First-principles data

Q: What does PBE0 give for zinc-blende boron phosphide (-3% biaxial strain parallel to (111))?
A: The calculated smallest valence-to-conduction band gap at the same k-point is 4.553 eV.
In experiments on BP (F-43m), the smallest direct gap is 4.25 eV (film, photo- and electroreflectance).

Task: estimate the revPBE result for indium(III) phosphide (uniaxial [001] strain of -2.25%, laterally clamped).
Answer: calculated smallest valence-to-conduction band gap at the same k-point 0.447 eV
As measured, unstrained InP (F-43m) has a band gap of 1.42 eV (Varshni fit to 0 K).

Q: What does DFT-PBEsol give for ScAlN2 [R3m, rhombohedral] (-1.6% strain applied along the [1-100] axis)?
A: The calculated smallest valence-to-conduction band gap at the same k-point is 3.118 eV.

Q: What does r2SCAN0 give for BaScGeH [P3m1, trigonal] (at the lattice parameters of BaAlGeH)?
A: The calculated smallest valence-to-conduction band gap at the same k-point is 2.755 eV.

Task: estimate the GW (G₀W₀@PBEsol) result for aluminum arsenide (-2% biaxial strain parallel to (111)).
Answer: calculated smallest valence-to-conduction band gap at the same k-point 2.989 eV
In experiments on unstrained AlAs (F-43m), the smallest direct gap is 2.9 eV (300 K).

Q: What does GW (G₀W₀@PBE) give for zinc(II) selenide (under 4 GPa pressure)?
A: The calculated smallest valence-to-conduction band gap at the same k-point is 2.660 eV.
In experiments on ZnSe (F-43m) at ambient pressure, the band gap is 2.7 eV (bulk).

Task: estimate the GW (G₀W₀@PBEsol) result for cadmium telluride (+1% biaxial strain parallel to (001)).
Answer: calculated smallest valence-to-conduction band gap at the same k-point 1.252 eV
In the lab, unstrained CdTe (sphalerite, F-43m) shows a band gap of 1.5 eV (at Γ).

Q: What does GW (G₀W₀@PBE) give for AlB2N3 [I-4m2, tetragonal]?
A: The calculated smallest valence-to-conduction band gap at the same k-point is 5.109 eV.